Simulation summary

Within r2SCAN+U, monoclinic PtV2O6 [C2/c] is found to have a ΔHf of -1.90 eV/atom.

hexagonal PdAuSi [P-62m] was studied in r2SCAN+rVV10, where its magnetization M equals 0.00 μB per atom.

tetragonal Na2AgSbS4 [I-4] was studied in r2SCAN+rVV10, where its cell volume per atom equals 24.1 Å³ per atom.

padmaite (BiPdSe) was studied in r²SCAN, where its mass per unit volume equals 9.55 g/cm3, its energy relative to competing phases equals -25 meV/atom, its cohesive energy per atom equals 3.37 eV/atom and its density of states at the Fermi energy equals 0.40 per eV per atom. In the lab, it shows a density of 9.86 g/cm³ (padmaite).

Within HSE06, orthorhombic Zn3MoN4 [Pmn21] is found to have a computed Eg^dir of 3.68 eV, a computed band gap including spin-orbit coupling of 3.39 eV, a mass per unit volume of 5.93 g/cm3 and an energy relative to competing phases of -69 meV/atom.

hexagonal Li3Al2H9 [P63/m] was studied in HSE06, where its computed Eg^dir equals 4.76 eV.

triclinic LuSc22MoSe24S24 [P1] was studied in mBJ, where its mBJ-calculated energy gap Eg equals 1.23 eV.

monoclinic NaNiCoO4(001) surface [C2/m] (non-spin-polarized) was studied in r2SCAN+U+rVV10, where its surface energy σ equals 0.39 J m-2.

TaNi4Pb [Cmcm] was studied in r²SCAN, where its ΔHf equals -0.19 eV/atom.

orthorhombic GaAlO3 [Pna21] was studied in HSE06, where its computed energy band gap equals 5.29 eV. Experimentally, GaAlO3 (alloy, R-3c) has a band gap of 6.45 eV (film, XPS energy-loss onset).

Within band alignment in G0W0 (on r2SCAN's bands), a (010)-oriented surface of orpiment (arsenious sulfide) (against: CdTe) is found to have a G₀W₀ ionisation potential (IP) of 6.61 eV, an EA (G0W0) of 3.95 eV, a G0W0 conduction band offset relative to CdTe for the most stable surface of 0.54 eV, a G0W0 valence band offset (hole barrier) from CdTe at the most stable surface of 0.33 eV and a limiting band-offset barrier for carriers from CdTe (G₀W₀) of 0.33 eV.

tetragonal LiCu2B3S6 [I-42d] was studied in r2SCAN+rVV10, where its mass per unit volume equals 3.52 g/cm3, its energy relative to competing phases equals 10 meV/atom and its cohesive energy per atom equals 4.55 eV/atom.

Within r²SCAN, tetragonal Ba24Zr2TaMoO32 [P4/mmm] (remark: the magnetic order is undecided) is found to have a site magnetic moment (max.) of 1.69 μB, a volume magnetization μ0M of 0.03 T and an E(lowest non-FM order) − E(FM) of 0.0 meV per magnetic atom.

Within r2SCAN+rVV10, a neutral Te vacancy in LiSr2BiTe [P63/mmc] is found to have a change in total cell magnetization due to one vacancy of 0.00 μB.

triclinic CrV2W3O17 [P1] was studied in r2SCAN+rVV10, where its ΔHf equals -2.24 eV/atom.

Within HSE06, SrSO4 [Cmcm] is found to have a computed energy band gap of 7.72 eV.

Within r²SCAN, tetragonal RaAcS2(100) surface [I41/amd] is found to have a surface energy σ of 0.42 J m-2.

An Ag interstitial defect in tetragonal GeO2 (germanium(IV) oxide) [I4/m] was studied in r²SCAN, where its relaxation volume Ω_rel of an interstitial silver atom equals 8.8 Å^3 and its ΔM_tot of the cell on adding one Ag atom equals 0.00 μB.

tetragonal V5ReSi2 [P-4b2] was studied in r²SCAN, where its ΔHf equals -0.44 eV/atom.

Within r2SCAN+rVV10, orthorhombic Ru3GaAs2 [P212121] is found to have a shear modulus of 59 GPa and a Young's modulus of 158 GPa.

tetragonal Sc3As2Te [I4/mmm] was studied in r²SCAN, where its cell volume per atom equals 22.1 Å³ per atom.

hexagonal BPH [P63mc] was studied in r²SCAN, where its ΔHf equals -0.31 eV/atom.

monoclinic LiY2AgTe4 [P21] was studied in r2SCAN+rVV10, where its ΔHf equals -1.28 eV/atom.

Within r²SCAN, triclinic Na3CaMg5Al3P8 [P1] is found to have a computed energy band gap of 2.10 eV.

trigonal Ba2NiPt2 [P-3m1] was studied in r²SCAN, where its mass per unit volume equals 7.51 g/cm3, its energy relative to competing phases equals 219 meV/atom, its cohesive energy per atom equals 4.51 eV/atom and its density of states at the Fermi energy equals 0.63 per eV per atom.

orthorhombic ordered InI0.5Br0.5 [Amm2] was studied in r2SCAN+rVV10, where its magnetization M equals 0.00 μB per atom.

The (011) surface of HoGa2 [Imma] was studied in r²SCAN, where its surface energy σ equals 1.12 J m-2.

Within LDA, the (0001) surface of Ca2Pd6Si [R-3m] is found to have an E_vac − EF of 4.82 eV.

Within r2SCAN+rVV10, cubic KSrSb [F-43m] is found to have a magnetization M of 0.00 μB per atom.

Cu6AuO8 [P2/m] was studied in r²SCAN, where its cell volume per atom equals 11.6 Å³ per atom.

Within r2SCAN+rVV10, cubic Hf3Ru4Bi [Im-3m] is found to have a ΔHf of -0.51 eV/atom.

trigonal LiMgAlO3 [P3112] was studied in a fit to the RPA's screening (on r2SCAN's bands), where its inverse screening length equals 1.48 Å⁻¹.